Calculated properties

Formula & Symmetry & System & Functional & Remark & Result & experiment \\
\hline
Mg2SiO4 & P-3m1 & +3.6% uniaxial strain along [11-20] & HSE06 & - & theoretical minimum direct band gap 6.546 eV & unstrained Mg2SiO4 (forsterite, olivine, Pnma): band gap = 8.8 eV (approximate) \\
Zn$_3$AsCl$_2$I & No. 6 & - & DD-RSH-CAM & - & theoretical minimum direct band gap 3.019 eV & - \\
ordered ZnZr$_{0.5}$Ti$_{0.5}$ & No. 99 & - & rev-vdW-DF2 & - & cell volume per atom 17.0 Å^3/atom & - \\
SrSiO3 & Pm-3m & at 10 GPa & TPSSh & - & cell volume per atom 9.4 Å^3/atom & SrSiO3 (C2/c) at ambient pressure: volume = 14.87 Å³/atom (293 K, diffraction) \\
Mg$_2$NiAu$_4$ & No. 139 & - & optB86b-vdW & - & N(E) within ~0.2 eV of E$_F$ 0.335 states/eV per atom & - \\
Na$_2$Ag$_2$Al & No. 71 & - & HSE12s & - & theoretical E$_g$ 0.00 eV & - \\
MgAgF4 & P21/c & - & SevenNet-l3i5 (machine-learned potential) & - & lowest zone-centre optic mode frequency (negative when imaginary) 58.65 1/cm & - \\
wurtzite ZnTe & P63mc & +2.4% biaxial strain in the (10-10) plane & PBEsol & doubtful & average ε$_∞$ 8.908; long-wavelength refractive index n$_∞$ averaged over polarisation directions 2.985 & unstrained ZnTe (F-43m): electronic permittivity = 7.28 (300 K), refractive index = 3.1 (single crystal, at 590 nm) \\
InAl$_3$P$_2$Sb$_2$ & No. 115 & - & PBEsol & - & ΔE$_f$ -0.22 eV/atom & - \\
In$_2$Al$_2$PAs$_3$ & No. 115 & under biaxial strain of -1% in the (110) plane & PBEsol & - & ΔE vs. the undeformed cell 1.497 meV atom⁻¹; ⟨σ$_∥$⟩ (tension positive) -0.968 GPa & - \\
Cd6HfO8 & Fm-3m & - & r2SCAN & - & ΔE$_f$ -1.70 eV/atom & - \\
NbCr$_2$C$_2$ & No. 166 & - & PBEsol & - & compression modulus 263 GPa & - \\
rock-salt BaO & No. 225 & under 4 GPa pressure & HSE06 & - & theoretical minimum direct band gap 3.182 eV & BaO (NaCl type, Fm-3m) at ambient pressure: smallest direct gap = 3.98 eV (single crystal, 2 K, direct gap at X point) \\
CaAg$_4$P$_2$ & No. 65 & under 2.5 GPa pressure & HSE06 & - & lowest zone-centre optic mode frequency (negative when imaginary) 73.61 1/cm & - \\
LiMoOsAl & F-43m & +2.4% biaxial strain in the (001) plane & PET-OMat-S (machine-learned potential) & - & ΔE vs. the undeformed cell 12.34 meV atom⁻¹; ⟨σ$_∥$⟩ (tension positive) 5.886 GPa & - \\
SrV$_2$O$_6$ & No. 12 & under biaxial strain of +0.8% in the (010) plane & r²SCAN0 & - & theoretical minimum direct band gap 5.194 eV & - \\